First-principles data

With DFT (PBEsol), we obtain for monoclinic V4AlSiC2 in Pm, no. 6 (at 20 GPa) a DOS within ~0.2 eV of EF of 0.522 states/eV per atom.

With DFT-LDA, we obtain for orthorhombic ZrRu2Nb2N5 in Imm2, no. 44 a DOS within ~0.2 eV of EF of 0.522 states/eV per atom.

With DFT (PBE), we obtain for a two-dimensional crystal of Zr2HfSnTe8 (+1.6% biaxial strain in its plane) a DOS within ~0.2 eV of EF of 0.329 states/eV per atom, an energy relative to the unstrained structure of 3.920 meV atom⁻¹ and an average in-plane stress (tensile positive) of 0.812 N/m.

Calculations on L21 MnPd2Sb with r2SCAN+rVV10 yield a DOS within ~0.2 eV of EF of 0.334 states/eV per atom, a ⟨vF⟩ of 6.610 10⁵ m/s, a spin polarization ratio near the Fermi energy of -6.60 % and a highest spin magnetic moment among all atomic sites of 4.182 μ_B. Measurements on MnPd2Sb (Fm-3m) find an ordered moment of 4.4 μB (for Mn, magnetic and neutron diffraction study).